formula	symmetry	system	expt.	functional	remark	result
HgB2ZrO6	R-3	-	-	HSE06@PBE	-	calculated min. direct gap 4.620 eV
ZrPtGe	No. 216	under 2 GPa	-	GGA-PBEsol	-	softest optical mode frequency at q = 0 (negative if unstable) 181.8 cm^-1; relative permittivity εr (electronic contribution, averaged over directions) 17.05
ordered Cd0.25Zn0.75Se	No. 8	under 12 GPa	Cd0.25Zn0.75Se (alloy, F-43m): band gap = 2.46 eV (film, 15 K, photoluminescence)	GGA-PBE	-	calculated energy band gap 1.38 eV
α-alane (AlH3)	-	+2% uniaxial deformation along [0001]	-	GGA-PBE	-	energy relative to the unstrained structure 1.026 meV per atom; tension-positive uniaxial stress 2.108 GPa
Cr2OSe	R-3m	-	-	PBE+U	-	average DOS within approximately ±0.2 eV of the Fermi level 0.365 states/eV per atom; avg. Fermi velocity vF 3.066 10⁵ m/s; spin polarization near the Fermi level 99.99 %; highest spin moment of any atom 3.859 Bohr magnetons
Cr2In	I4/mmm	-	-	SevenNet-l3i5 (machine-learned potential)	-	softest optical mode frequency at q = 0 (negative if unstable) -94.15 cm^-1
ScGaAl2N4	No. 8	-	-	SCAN	-	calculated min. direct gap 3.664 eV
Bi2STe2	No. 160	under 4.5 GPa	Bi2STe2 (R-3m) at ambient pressure: band gap = 0.22 eV (polycrystal, from the Seebeck coefficient against temperature)	DFT-LDA	-	calculated min. direct gap 0.348 eV
ordered Ge0.25Si0.75	No. 160	(0001) biaxial strain, ε = +3%	-	GFN1-xTB (tight binding)	-	energy relative to the unstrained structure 19.88 meV per atom; average in-plane stress (σxx + σyy)/2 (tensile > 0) 4.396 GPa
rock salt ScN	No. 225	-	-	TPSS	doubtful	average DOS within approximately ±0.2 eV of the Fermi level 0.020 states/eV per atom
ordered Mg0.5Zn0.5O	No. 8	under 6 GPa	-	PBE+D3(BJ)	-	electron band mass 0.28 m_e
GeS	No. 62	in the unit cell of GeSe	-	rVV10	-	nearest-neighbor distance averaged over all atoms 2.467 angstrom; average nearest-neighbor distance at the 3-coordinate S site 2.526 angstrom
LaLuO3	P-3m1	-	-	GGA-PBEsol	-	unit cell dimension a 3.741 angstrom; unit-cell parameter c 11.55 angstrom; density 8.583 g/cm^3; nearest-neighbor distance averaged over all atoms 2.293 angstrom
TiVSi4	No. 38	(001) biaxial strain, ε = +3.6%	-	rSCAN	-	average DOS within approximately ±0.2 eV of the Fermi level 0.459 states/eV per atom
Sr2HfPbO6	No. 123	-	-	GGA-PBEsol	doubtful: it includes the strain energy of another functional's geometry	ΔHf -2.58 eV atom⁻¹
ordered Sn0.25Si0.75C	No. 38	-	-	DFT-LDA	doubtful: it includes the strain energy of another functional's geometry	ΔHf 0.11 eV atom⁻¹
B4 MgO	-	-	MgO (Fm-3m): volume = 9.31 Å³/atom (296 K, diffraction)	GGA-PBEsol	-	volume 11.8 A^3/atom
SbInNi2O6	No. 146	(0001) biaxial strain, ε = +2%	-	SevenNet-l3i5 (machine-learned potential)	-	volume 11.7 A^3/atom
HgBr	No. 139	-	volume = 30.00 Å³/atom (diffraction)	DFT-LDA	-	volume 27.7 A^3/atom
LiAu2	No. 164	(0001) biaxial strain, ε = +2.4%	-	GGA-PBEsol	doubtful	energy relative to the unstrained structure 16.11 meV per atom
GeBi2Te4	-	2D sheet	-	GGA-PBE	-	calculated energy band gap 0.47 eV
Ca2TiMnO6	P4/mmm	-	-	SevenNet-l3i5 (machine-learned potential)	not the ground state	C44 85.47 GPa
Ru5Ni	No. 187	-	-	GGA-PBEsol	-	average DOS within approximately ±0.2 eV of the Fermi level 0.955 states/eV per atom
Ga2O3	No. 15	in the unit cell of Al2O3	-	GGA-PBEsol	-	nearest-neighbor distance averaged over all atoms 1.848 angstrom; average nearest-neighbor distance at the 5-coordinate Ga site 1.902 angstrom
VOBr	-	2D sheet, biaxial in-plane strain ε = +1%	-	revPBE	-	average DOS within approximately ±0.2 eV of the Fermi level 0.843 states/eV per atom; spin polarization near the Fermi level 100 %; highest spin moment of any atom 1.963 Bohr magnetons; energy relative to the unstrained structure 1.804 meV per atom; average in-plane stress σ2D (+ tensile, − compressive) 1.136 N/m
Sb3AlAs4	No. 25	in the unit cell of In3AlAs4	-	DFT-LDA	-	average DOS within approximately ±0.2 eV of the Fermi level 0.378 states/eV per atom
Y2Sc3N5	No. 166	(10-10) biaxial strain, ε = -1.5%	-	SevenNet-l3i5 (machine-learned potential)	-	energy relative to the unstrained structure 6.956 meV per atom; average in-plane stress (σxx + σyy)/2 (tensile > 0) -5.924 GPa
rhombohedral Bi	R-3m	-	-	PW91	doubtful	average DOS within approximately ±0.4 eV of the Fermi level 0.164 states/eV per atom
ordered PtGe0.25Si0.75	No. 36	(001) biaxial strain, ε = +1%	-	GGA-PBE	-	volume 16.0 A^3/atom
WSe2	-	2D sheet	-	HSEsol	-	calculated min. direct gap 2.226 eV
WMo2Si6	C222	-	-	HSEsol	-	calculated min. direct gap 1.092 eV
PdPt2Si3	No. 99	-	-	TPSS	doubtful: it includes the strain energy of another functional's geometry	ΔHf -0.57 eV atom⁻¹